First-principles data

crystal, space group, observed, theory, volume per atom [Å³ per atom]
α-cristobalite SiO2, P41212, "volume = 14.40 Å³/atom (338 K, diffraction)", CHGNet 0.3.0 (machine-learned potential), 15.5